First-principles data

Q: What does r2SCAN give for C1 Ge1 Y3 [No. 221]?
A: The D(E) averaged from about 0.2 eV below to about 0.2 eV above E<sub>F</sub> is 0.425 states/eV per atom.

Q: What does PBEsol give for cesium lanthanum sulfide (CsLaS<sub>2</sub>) [No. 166] (biaxial ε<sub>∥</sub> = +1.6%, (11-20) plane) (remark: doubtful)?
A: The effective mass of electrons is 0.56 m0.

Q: What does PBEsol give for the Ba-Mg-In compound BaMgIn<sub>3</sub> [No. 119] (under uniaxial strain of -0.75% in the [100] direction)?
A: The D(E) averaged from about 0.2 eV below to about 0.2 eV above E<sub>F</sub> is 0.317 states/eV per atom, the strain-induced change in total energy is 0.402 meV per atom and the σ (uniaxial, tension positive) is -0.459 GPa.

Task: estimate the RS-DDH result for Mg4 O16 Te3 W1 [No. 5].
Answer: calculated smallest direct gap 5.117 eV

Task: estimate the LDA result for platinum copper phosphide (Pt<sub>5</sub>CuP) [No. 123] (under uniaxial strain of -1.2% in the [100] direction).
Answer: D(E) averaged from about 0.2 eV below to about 0.2 eV above E<sub>F</sub> 0.749 states/eV per atom, strain-induced change in total energy 1.036 meV per atom and σ (uniaxial, tension positive) -1.833 GPa

In experiments on CaCu2Si2 (I4/mmm) at ambient pressure, the volume is 16.32 Å³/atom (diffraction).
Task: estimate the MACE-MPA-0 (machine-learned potential) result for calcium copper silicide (CaCu<sub>2</sub>Si<sub>2</sub>) [No. 139] (P = 16 GPa).
Answer: average volume per atom 14.6 Å^3/atom

Q: What does HSE06 give for Ag2 Mn1 Sb2 Se6 [No. 5] (C2 ordering, 44% unlike pairs) (remark: doubtful: it includes the strain energy of another functional's geometry)?
A: The total energy with respect to the C2/m-ordered phase is 15.21 meV per atom.

Task: estimate the PBEsol result for Sc4GaSeS2 [P2/m] (remark: without LO-TO splitting).
Answer: top zone-centre optical mode 319 cm⁻¹

Task: estimate the MACE-MPA-0 (machine-learned potential) result for silver gold indium antimonide (Ag<sub>7</sub>AuIn<sub>2</sub>Sb) [No. 8].
Answer: heat of formation -0.04 eV per atom

Q: What does HSE06+D3(BJ) give for AgNCO [Cm]?
A: The calculated bandgap energy is 3.75 eV.

Task: estimate the LDA result for ZrTi6Sn4 [R-3m] (-1% biaxial strain in the (0001) plane).
Answer: D(E) averaged from about 0.4 eV below to about 0.4 eV above E<sub>F</sub> 1.062 states/eV per atom

Q: What does r2SCAN+SOC give for zinc telluride [No. 194]?
A: The D(E) averaged from about 0.2 eV below to about 0.2 eV above E<sub>F</sub> is 0.248 states/eV per atom.

Q: What does HSE06 give for the Ca-Ni compound Ca<sub>2</sub>Ni<sub>3</sub> [No. 164]?
A: The K<sub>0</sub> is 41 GPa.

Experiment gives unstrained SiC (3C, F-43m) an electron mass of 0.32 m_e (conductivity).
Q: What does PBEsol give for 3C-silicon carbide (biaxial ε<sub>∥</sub> = -1%, (111) plane)?
A: The effective mass of electrons is 0.29 m0.

Task: estimate the EAM (force field) result for the Pd-Co-Ni compound Pd<sub>4</sub>CoNi<sub>4</sub> [No. 139].
Answer: K<sub>0</sub> 159 GPa

Task: estimate the rVV10 result for tin bismuth arsenide (SnBiAs<sub>2</sub>) [No. 160].
Answer: heat of formation 0.05 eV per atom

Q: What does vdW-DF3-opt2 give for the Ag-Pd-Sn compound Ag<sub>5</sub>Pd<sub>5</sub>Sn<sub>2</sub> [No. 47] (Pmmm ordering, 67% unlike pairs)?
A: The D(E) averaged from about 0.4 eV below to about 0.4 eV above E<sub>F</sub> is 0.332 states/eV per atom.

Task: estimate the HSE12 result for the V-Ga compound VGa<sub>2</sub> [No. 180].
Answer: average volume per atom 14.8 Å^3/atom

Q: What does SevenNet-0 (machine-learned potential) give for the In-Al compound In<sub>2</sub>Al<sub>7</sub> [No. 162]?
A: The average volume per atom is 19.0 Å^3/atom.

Task: estimate the SevenNet-0 (machine-learned potential) result for F1 H1 I2 K1 V1 [No. 47] (remark: without LO-TO splitting).
Answer: top zone-centre optical mode 1445 cm⁻¹

Task: estimate the HSE06+D3 result for La2SnBr2 [R-3m].
Answer: ρ<sub>calc</sub> 5.099 g cm⁻³, mean NN distance 3.128 angstrom, unit cell dimension a 4.547 angstrom, cell length c 30.36 angstrom and mean Br-site bond distance (CN = 3) 3.110 angstrom

Q: What does M05-2X give for C7H5Br2NO2 [P-1]?
A: The calculated smallest direct gap is 6.498 eV.

Task: estimate the EAM (force field) result for FeCo3Pd [Imm2].
Answer: lowest zone-centre optic mode frequency (negative when imaginary) 85.07 cm⁻¹

Task: estimate the PBEsol result for LiAcFeH6 [P3m1].
Answer: average volume per atom 9.6 Å^3/atom